Computed values

## Zr5FeSb3 [No. 193], spin-paired calculation
r²SCAN results
calculated band gap: 0.00 eV

## CsLaCdS3 [No. 63]
G0W0 with spin-orbit coupling results
calculated band gap: 4.06 eV

## Li3UO4 [No. 139]
HSE results
calculated band gap: 3.66 eV

## InSiTe3 [No. 162]
HSE06+D3 results
calculated band gap: 0.79 eV

## pseudowollastonite-type SrGeO3 [C2/c]
DD-RSH-CAM with spin-orbit coupling results
calculated band gap: 7.66 eV
measured: band gap = 5.2 eV (optical transmission)

## Ga2V3O8 [No. 64]
HSE results
calculated band gap: 0.95 eV

## Bi2SeS2 [No. 166]
G0W0 with spin-orbit coupling results
calculated band gap: 0.66 eV

## Mn5PdS8 [F-43m]
HSE results
calculated band gap: 0.00 eV

## Fe2Ge3O8 [No. 186]
HSE results
calculated band gap: 1.78 eV

## CaMg3Si4O12 [No. 5]
HSE results
calculated band gap: 6.73 eV

## tetragonal YOF
HSE results
calculated band gap: 6.67 eV
measured: YOF (R-3m): band gap = 7.2 eV (powder)

## K2SnTe3 [P-1]
HSE results
calculated band gap: 1.84 eV

## AgZnB4C16N16 [No. 12]
HSE results
calculated band gap: 3.04 eV

## α-Mg3Bi2
HSE results
calculated band gap: 0.22 eV
measured: Mg3Bi2 (amorphous): optical gap = 0.26 eV (film, 85 K, as deposited, unannealed, optical absorption)

## Ag2HgSnTeS3 [No. 8]
G0W0 with spin-orbit coupling results
calculated band gap: 0.55 eV

## ZnC2S2O6F6 [No. 148]
HSE results
calculated band gap: 8.14 eV